Simulation summary

We ran rVV10 on boron nitride (P63/mmc) and found that its volume is 9 Å³/atom. Experiment gives BN (P63/mmc) a volume of 9.04 Å³/atom (diffraction).

We ran GGA-PBEsol on InGa2As3 (P3m1) and found that its volume is 25 Å³/atom.